Computed values

With optB88-vdW, we obtain for a (110) slab of RhNb (space group P4/mmm, no. 123) (thickness t = 4.0 Å) (remark: doubtful: it includes the strain energy of another functional's geometry) a surface formation energy of 2.52 J/m².
With DFT (PBE), we obtain for ZnNaF$_3$ (space group Pm-3m, no. 221) a m$_e$* of 0.46 m_e.
With revTPSS, we obtain for a (001) surface slab of LuScO$_3$ (with a thickness of about 12 Å, orientation given in the ordered crystal's own axes) an E$_{vac}$ − E$_{CBM}$ of 2.00 eV.
With TPSS, we obtain for Mg$_2$PbIBr$_5$ (space group Pm, no. 6) a harmonic mean of the directional hole effective masses of 1.809 m_e.
Calculations on the neutral aluminum self-interstitial ($\mathrm{Al_{i}}$) in AlInPAs (space group Pmm2, no. 25) (32-atom simulation cell) with PBE+D3(BJ) yield a theoretical widest gap in the density of states around E$_F$ of 0.384 eV and a theoretical energy gap between occupied and unoccupied states of 0.000 eV.
Calculations on a neutral selenium-site vacancy ($\mathrm{V_{Se}}$) in FeKSe$_2$ (space group C2/c, no. 15) (32-atom supercell, elemental reference states) with DFT (PBEsol) yield a defect formation energy of 2.10 eV.
With r²SCAN+D3(BJ), we obtain for WMo$_2$NbSe$_8$ (space group Pmm2, no. 25) a N(E) within ~0.4 eV of E$_F$ of 0.304 states/eV per atom and an energy of mixing ΔE$_{mix}$ (reference states: NbW$_3$Se$_8$ and NbMo$_3$Se$_8$, both in space group Pmm2) of -0.426 meV/atom.
Calculations on a neutral Si interstitial in IrNi7Ge2Si6 (space group Pm) (32-atom cell, from the pure elements) with DFT-LDA (remark: doubtful: it includes the strain energy of another functional's geometry) yield a defect formation energy of 1.52 eV.
With r2SCAN meta-GGA, we obtain for the neutral sodium self-interstitial ($\mathrm{Na_{i}}$) in hexagonal BiNa$_3$ (space group P6$_3$/mmc, no. 194) (24-atom simulation cell) a theoretical energy gap between occupied and unoccupied states of 0.000 eV.
Calculations on a neutral germanium antisite on the silicon site ($\mathrm{Ge_{Si}}$) (site 4 of 6) in Si$_2$CGe (space group Cm, no. 8) (36-atom simulation cell) with DFT (PBEsol) yield a N(E) within ~0.4 eV of E$_F$ of 0.196 states/eV per atom.
Calculations on a neutral Ti-on-Sb antisite in Ti4InC2Sb (space group P-6m2) (32-atom cell) with optB88-vdW yield a N(E) within ~0.4 eV of E$_F$ of 0.614 states/eV per atom.
Calculations on the (010) surface of SnSiO4 (space group Cmmm) (9.7 Å film) with DFT (PBEsol) yield a surface formation energy of 1.35 J/m².
With DFT (PBE), we obtain for a neutral Si vacancy in C54 TiSi2 (space group Fddd) (36-atom cell) a N(E) within ~0.4 eV of E$_F$ of 0.442 states/eV per atom.
Calculations on a (111) slab of CdH$_2$ (space group Fm-3m, no. 225) (thickness t = 8.8 Å) with DFT (PBE) (remark: doubtful: it includes the strain energy of another functional's geometry) yield a surface formation energy of 0.09 J/m².
With HSE06@PBE, we obtain for a (110) slab of zinc-blende AlAs (thickness t = 10.1 Å) an ionization potential (IP) of 5.75 eV. Experimentally, AlAs (F-43m) has an ionisation energy of 6 eV.
Calculations on Ta4Nb4CP7 (space group Imm2) with DFT (PBEsol) (remark: doubtful) yield a N(E) within ~0.4 eV of E$_F$ of 0.351 states/eV per atom.
With DFT (PBEsol), we obtain for boron replacing carbon ($\mathrm{B_{C}}$) in Si$_9$C (space group R3m, no. 160) (substitution level 1/4) a N(E) within ~0.4 eV of E$_F$ of 0.095 states/eV per atom.
With DFT (PBE), we obtain for CrCoSi$_2$ (space group P2$_1$, no. 4) a formation energy of -0.41 eV per atom.
Calculations on Ga substituting for Zn in Zn2Al5 (space group C2/m) (1 in 10) with DFT-LDA (remark: doubtful) yield a N(E) within ~0.4 eV of E$_F$ of 0.358 states/eV per atom.
Calculations on Pt$_3$S$_2$Se$_4$ (space group C2/m, no. 12) with DFT (PBEsol) (remark: doubtful) yield a Hill-averaged shear modulus G$_H$ of 31.00 GPa, a Hill Young's modulus E$_H$ of 77.98 GPa, a Poisson's ratio (Hill) of 0.258, a v$_L$ (polycrystal) of 3.193 km/s, a polycrystalline transverse sound velocity of 1.824 km/s and an elastic-constant Debye temperature T$_D$ of 225.7 K.
With PET-OMAD-S (machine-learned potential), we obtain for PbSiGe$_2$ (space group R3m, no. 160) a volume of 26.1 A^3/atom.
Calculations on a (11-20) slab of WHfC (space group P3m1, no. 156) (thickness t = 4.6 Å) with PW91 yield a WF of 3.12 eV.
Calculations on alpha-WSi$_2$ with DFT (PBE) yield a volume of 13.7 A^3/atom. As measured, it has a volume of 13.48 Å³/atom (diffraction).
With PET-OMAD-S (machine-learned potential), we obtain for Hg$_3$S$_2$Se (space group Cm, no. 8) a formation energy of -0.19 eV per atom.
With DFT (PBEsol), we obtain for a neutral lithium antisite on the phosphorus site ($\mathrm{Li_{P}}$) in BaLi$_4$P$_2$ (space group I4$_1$/amd, no. 141) (28-atom simulation cell) (remark: doubtful: the moment doesn't fit the electron count, so bands are partly filled on this k-mesh) a theoretical energy gap between occupied and unoccupied states of 0.000 eV.
Calculations on a neutral iridium-site vacancy ($\mathrm{V_{Ir}}$) in Al$_4$Cu$_2$CoIr (space group Cmm2, no. 35) (32-atom simulation cell) with r2SCAN meta-GGA (remark: doubtful: the average over energy may be far from the value at the Fermi level itself, and can even change the other way) yield a N(E) within ~0.4 eV of E$_F$ of 0.187 states/eV per atom.
Calculations on the (001) surface of In (space group Im-3m) (11.2 Å film) with r2SCAN meta-GGA yield a surface formation energy of 0.43 J/m². When In (I4/mmm) is measured, the mean surface energy is 0.674 J/m² (high temperature, near melting point).
Calculations on the (010) surface of orthorhombic CaCl2 (space group Pnnm) (16.0 Å film) with DFT (PBEsol) yield a theoretical bandgap energy of 5.22 eV. As measured, bulk CaCl2 (Pnnm) has a band gap of 10.5 eV (single crystal, XPS and quantum yield).
Calculations on a neutral phosphorus-site vacancy ($\mathrm{V_{P}}$) in Ga$_3$AlP$_4$ (space group P-43m, no. 215) (32-atom simulation cell) with DFT (PBEsol) yield a mean outward relaxation of the nearest neighbours around the defect of -0.209 Å and a greatest distance moved by any host atom of 0.345 Å.
Calculations on a (0001) slab of β-Ge$_3$N$_4$ (thickness t = 4.7 Å) with HSE06@PBE yield an ionization potential (IP) of 6.94 eV.
With HSE06 hybrid DFT, we obtain for the (11-20) surface of InGa2SbAs2 (space group P3m1) (10.7 Å film) a theoretical bandgap energy of 1.31 eV.
Calculations on a (010) slab of GaIn$_2$As$_2$Sb (space group Imm2, no. 44) (thickness t = 12.9 Å) with HSEsol yield an E$_{vac}$ − E$_{CBM}$ of 3.90 eV.